DFT results

1. Pt2Mo-type VNi2 [Immm], +4.5% [100] uniaxial strain: PET-OMAD-S (machine-learned potential) E(ε) − E(0) 10.71 meV per atom, applied uniaxial stress (σ > 0 for tension) 5.694 GPa
2. SnGeO2 [Cm]: rev-vdW-DF2 a-axis lattice constant 4.879 angstrom, b lattice parameter 4.704 angstrom, cell length c 11.59 angstrom, ρ 5.576 g/cm^3, average nearest-neighbor distance 1.988 angstrom, ∠(a, c) of the conventional cell 90.39 °
3. 4H-zinc sulfide [P6_3mc], biaxial ε_∥ = +0.5%, (0001) plane: PBE volume per atom 20.7 Å³/atom; vs experimental value: unstrained ZnS (4-layer polytype, P63mc): volume 19.81 Å³/atom (diffraction)
4. chalcopyrite silver gallium selenide: CHGNet 0.3.0 (machine-learned potential) (remark: without LO-TO splitting) highest phonon wavenumber at q = 0 (without LO–TO splitting) 168 cm-1; vs experimental value: highest zone-centre phonon 252.1 cm⁻¹ (polarised infrared spectroscopy)
5. Pb3TaPO8 [R3m]: HSE06 calculated band-gap energy 3.95 eV
6. HgMgSeTe [Pmm2], lattice fixed to that of HgCdSeTe: LDA (remark: doubtful: the gap is so narrow that the bands may be crossed or inverted) calculated minimum direct band gap 0.117 eV
7. SnSiO4 [Cmmm], lattice fixed to that of TiSiO4: PBE (remark: without LO-TO splitting) highest phonon wavenumber at q = 0 (without LO–TO splitting) 906 cm-1
8. CaTiCd4Sb4 [P2/m], +2.4% [010] uniaxial strain: LDA calculated band-gap energy 0.00 eV
9. FeOCl-type titanium nitride bromide, biaxial ε_∥ = -0.75%, (001) plane: HSEsol calculated minimum direct band gap 1.525 eV
10. MnZnTe2 [R-3m]: MACE-MPA-0 (machine-learned potential) enthalpy of formation -0.18 eV/atom
11. Sr2CaWO6 [Fm-3m]: PBEsol enthalpy of formation -2.83 eV/atom
12. YAl3O6 [C2/m], -1.2% biaxial strain in the (001) plane: r2SCAN a-axis lattice constant 10.55 angstrom, b lattice parameter 3.216 angstrom, cell length c 6.894 angstrom, ρ 3.951 g/cm^3, average nearest-neighbor distance 1.821 angstrom, smallest first-neighbour distance of yttrium 2.214 angstrom
13. yttrium chloride [P6_3/m], at a pressure of 3 GPa: HSE06@PBE calculated band-gap energy 5.60 eV
14. Cd5S4Se [I-4m2]: PBEsol a-axis lattice constant 4.164 angstrom, cell length c 29.39 angstrom, ρ 5.013 g/cm^3, average nearest-neighbor distance 2.540 angstrom
15. Dy2Co5Al12 [R-3m]: PBE volume per atom 15.4 Å³/atom
16. YGaN2 [P-4m2]: PBE0@PBE calculated minimum direct band gap 3.647 eV